Calculated properties

| Crystal | Space group | Case | Functional | Remark | Calculated least direct gap [eV] | experimental value |
|---|---|---|---|---|---|---|
| skutterudite iridium triantimonide | - | - | B3LYP | - | 0.69 | - |
| monoclinic Pb₇O₄(BO₃)Br₃ | C2/c, No. 15 | on the r2SCAN structure | HISS | - | 3.23 | - |
| α-magnesium dihydride | P4₂/mnm, No. 136 | on the r2SCAN structure | HSE | - | 5.79 | - |
| cubic zirconium(IV) oxide | - | - | HSE | - | 5.42 | ZrO2 (monoclinic, P21/c): smallest direct gap 5.3 eV (electron energy loss spectroscopy) |
| rhombohedral AgAsSe₂ | R3̄m, No. 166 | on the r2SCAN structure | DD-r2SCANH with spin-orbit coupling | - | 1.05 | AgAsSe2 (rocksalt (B1), Fm-3m): band gap 0.9 eV |
| inverse perovskite barium lithium fluoride | - | - | PBE0 | - | 9.50 | optical gap 10.08 eV (single crystal, VUV absorption edge) |
| orthorhombic Ag₂GeS₃ | Cmc2₁, No. 36 | - | B3LYP | - | 1.94 | smallest direct gap 2.13 eV (powder, UV-vis diffuse reflectance) |
| defect pyrochlore silver metaantimonate | - | - | HSEsol | - | 2.20 | band gap 2.3 eV (powder, spectroscopic ellipsometry) |
| rock-salt YN | Fm-3m | on the r2SCAN structure | r2SCANh | - | 1.57 | smallest direct gap 1.45 eV (powder, optical absorption edge) |
| cotunnite-type tin dichloride | Pnma, No. 62 | on the r2SCAN+rVV10 structure | G0W0 from HSE06 | - | 5.23 | band gap 3.9 eV (300 K, diffuse reflectance) |
| LiCu3TiS4 | P-43m | - | HSE06+D3 | - | 3.06 | - |
| cubic zinc telluride | - | - | PBE0 | - | 2.77 | band gap 2.26 eV |
| monoclinic germanium monophosphide | C2/m, No. 12 | on the r2SCAN+rVV10 structure | G0W0 from r2SCAN | - | 1.41 | band gap 0.9 eV |
| Na2Ga2GeS6 | Fdd2 | on the r2SCAN structure | HSE | - | 3.86 | band gap 3.1 eV (orthorhombic) |
| B1 rubidium chloride | - | on the r2SCAN+rVV10 structure | evGW0 | - | 8.68 | band gap 8.2 eV (NaCl type) |
| Ba2V4Te3O18 | C2/c | - | r2SCAN+rVV10 | - | 3.20 | - |
| phenacite-type dilithium tungstate | - | - | r2SCANh | - | 6.64 | - |
| thiospinel zinc thiochromite | - | - | HSE06+D3 | D3 may have made this false | 1.77 | - |
| mixed-valence perovskite CsAuCl₃ | - | on the r2SCAN+rVV10 structure | r2SCAN0 | - | 1.66 | - |
| BaHo2ZnO5 | Pnma | - | r2SCAN0 | 4f levels left out | 5.80 | - |
| Cs3Sb2Br9 | P-3m1 | on the r2SCAN+rVV10 structure | G0W0 from r2SCAN | - | 3.20 | optical gap 2.66 eV (powder, exciton absorption peak) |
| trigonal SrBi₂O₆ | P3̄1m, No. 162 | on the r2SCAN structure | QSGW with the vertex | - | 3.86 | - |
| cubic beryllium telluride (BeTe) | F4̄3m, No. 216 | on the r2SCAN structure | G0W0 from r2SCAN, plus r2SCAN's shift by spin-orbit coupling | - | 4.75 | smallest direct gap 4.2 eV |
| orthorhombic germanium(II) selenide | - | on the r2SCAN+rVV10 structure | PBE0 | - | 2.00 | smallest direct gap 1.21 eV (orthorhombic layered, 300 K, photoreflectance) |
| orthorhombic strontium tetraborate (SrB₄O₇) | Pmn2₁, No. 31 | - | r2SCAN0 | - | 10.88 | - |
| RbBa2P5O15 | Pc | on the r2SCAN structure | r2SCANh | - | 6.92 | - |
| defect chalcopyrite zinc selenogallate | - | - | B3LYP | - | 2.51 | band gap 2.2 eV (defect chalcopyrite, 298 K, approximate) |
| rhombohedral Na₃Li(SO₄)₂·6H₂O | R3c, No. 161 | - | HSEsol | - | 7.19 | - |
| monoclinic Li₂WO₃(TeO₃) | P2₁/c, No. 14 | - | HSE06, corrected for spin-orbit coupling | - | 4.85 | - |
| cubic spinel cadmium indium oxide | - | on the r2SCAN structure | PBE0 | - | 3.29 | - |
| Cs2AgSbCl6 double perovskite | Fm-3m | - | HSE06+D3 | - | 3.26 | - |
| monoclinic Li₂SO₄·H₂O | P2₁, No. 4 | on the r2SCAN structure | B3LYP | - | 7.96 | - |